DFT results

According to r²SCAN+rVV10, Zn substituting for Cu in CuSiO3 (Pmma) (1 in 8) (remark: not the ground state) has a lattice constant a of 8.586 Å, a lattice constant b of 2.836 Å, a lattice constant c of 4.597 Å, a mean distance from the doped site to its 4 nearest neighbours of 1.951 Å and a change in volume per atom of -0.103 %. According to r2SCAN, the point defect Ga_Ni in awaruite (Ni3Fe) (1-in-24 replacement) has a lattice constant a of 3.524 Å, a mean distance from the doped site to its 12 nearest neighbours of 2.522 Å and a change in volume per atom of 0.865 %. At the r2SCAN level, Y3GaSi3 (Imm2, #44) shows a lattice constant a of 3.888 Å, a lattice constant b of 4.243 Å, a lattice constant c of 17.81 Å, a density of 4.755 g/cm³, a mean distance to the nearest neighbour of 2.657 Å and a shortest distance between two atoms of 2.378 Å. According to r2SCAN, MgBeZn2O4 (I-42m, #121) has a lattice constant a of 4.389 Å and a lattice constant c of 8.613 Å. At the r2SCAN level, La2YO3 (P-3m1, #164) shows a lattice constant a of 3.511 Å, a lattice constant c of 8.960 Å, a density of 7.200 g/cm³, a mean distance to the nearest neighbour of 2.441 Å and a shortest distance between two atoms of 2.346 Å. At the r2SCAN level, Si7C3 (Cm, #8) shows a lattice constant a of 11.31 Å, a lattice constant b of 3.323 Å and a lattice constant c of 8.516 Å. At the r2SCAN level, SrCa3Zn2 (P4mm) shows a lattice constant a of 3.770 Å, a lattice constant c of 13.51 Å, a density of 2.929 g/cm³, a mean distance to the nearest neighbour of 3.200 Å and a shortest distance between two atoms of 3.152 Å. According to PBEsol, the point defect Co_Rh (next to 8 Hf and 6 Rh) in Hf4MnRh3 (P4/mmm, #123) (1-in-12 replacement) has a lattice constant a of 3.205 Å, a lattice constant c of 12.70 Å, a mean distance from the doped site to its 14 nearest neighbours of 2.944 Å and a change in volume per atom of -0.606 %. At the PBEsol level, the point defect Al_Co (next to 4 Co, 2 Mn, 4 Ni and 2 Pt) in MnCo3PtNi3 (Pmm2, #25) (1-in-12 replacement) shows a lattice constant a of 3.517 Å, a lattice constant b of 3.576 Å, a lattice constant c of 7.201 Å, a mean distance from the doped site to its 12 nearest neighbours of 2.550 Å and a change in volume per atom of 0.702 %. At the r2SCAN level, Y5PdIn4 (P4/mmm, #123) shows a lattice constant a of 3.545 Å, a lattice constant c of 20.29 Å, a density of 6.578 g/cm³, a mean distance to the nearest neighbour of 3.196 Å and a shortest distance between two atoms of 3.028 Å. According to r2SCAN, Ga substituting for Ta in TaPd (P4/nmm) (1 in 16) has a lattice constant a of 3.270 Å, a lattice constant c of 6.090 Å, a mean distance from the doped site to its 14 nearest neighbours of 2.952 Å and a change in volume per atom of -0.704 %. According to r2SCAN, SrAuAs (P-6m2) has a lattice constant a of 4.451 Å, a lattice constant c of 4.376 Å, a density of 7.950 g/cm³, a mean distance to the nearest neighbour of 2.838 Å and a shortest distance between two atoms of 2.570 Å. At the PBEsol level, Cd substituting for Hg (site 1 of 2) in Hg3ZrS2Cl6 (P21/c) (1 in 6) shows a lattice constant a of 6.591 Å, a lattice constant b of 7.357 Å, a lattice constant c of 13.16 Å, a mean distance from the doped site to its 2 nearest neighbours of 2.511 Å and a change in volume per atom of -2.022 %. According to r2SCAN, the point defect Si_P (site 1 of 2) in Al4P2AsSb (I-4, #82) (1-in-8 replacement) has a lattice constant a of 5.681 Å, a lattice constant c of 11.52 Å, a mean distance from the doped site to its 4 nearest neighbours of 2.449 Å and a change in volume per atom of 0.742 %. According to r2SCAN, PdNiGe (P4/nmm) has a lattice constant a of 3.609 Å and a lattice constant c of 6.215 Å. Experiment gives PdNiGe (P4/nmm) a = 3.595, c = 6.272 Å (PbFCl type, X-ray diffraction). At the r2SCAN level, TaNbCu2Al2 (Amm2, #38) shows a lattice constant a of 8.040 Å, a lattice constant b of 5.047 Å and a lattice constant c of 8.541 Å. At the r2SCAN level, Fe6CoPt (Pmmm) shows a lattice constant a of 2.882 Å, a lattice constant b of 4.142 Å and a lattice constant c of 8.228 Å. At the PBEsol level, the point defect Ru_Co in Mn3Co (Pm-3m, #221) (1-in-8 replacement) (remark: doubtful) shows a lattice constant a of 3.455 Å, a mean distance from the doped site to its 12 nearest neighbours of 2.495 Å and a change in volume per atom of 1.318 %. At the PBEsol level, K3YbV2O8 (P-3m1, #164) shows a lattice constant a of 5.872 Å and a lattice constant c of 7.520 Å. When it is measured, a = 5.845, c = 7.569 Å (293 K, diffraction). According to r2SCAN, Nb5Se4 (I4/m, #87) has a lattice constant a of 9.938 Å and a lattice constant c of 3.454 Å. Measurements on it find a = 9.871, c = 3.453 Å (Ti5Te4 type). At the HSE06+D3 level, WMoSSe3 (P21/m, #11) shows a lattice constant a of 5.596 Å, a lattice constant b of 3.234 Å, a lattice constant c of 13.01 Å, a density of 7.743 g/cm³, a mean distance to the nearest neighbour of 2.446 Å and a β of the conventional cell of 90.47 °. According to r²SCAN+D3(BJ), the point defect Sr_Ta (site 3 of 3) in 4H(a)-TaSe2 (1-in-16 replacement) has a lattice constant a of 3.494 Å, a lattice constant c of 25.58 Å, a mean distance from the doped site to its 6 nearest neighbours of 2.819 Å and a change in volume per atom of 2.298 %. At the PBEsol level, VFeSb (P63/mmc, #194) shows a lattice constant a of 4.337 Å, a lattice constant c of 5.197 Å, a density of 8.965 g/cm³, a mean distance to the nearest neighbour of 2.536 Å and a shortest distance between two atoms of 2.504 Å. At the r2SCAN level, Ag substituting for Ge in NbGe2 (P3212) (1 in 18) shows a lattice constant a of 4.986 Å, a lattice constant c of 6.818 Å, a mean distance from the doped site to its 10 nearest neighbours of 2.822 Å and a change in volume per atom of 0.797 %.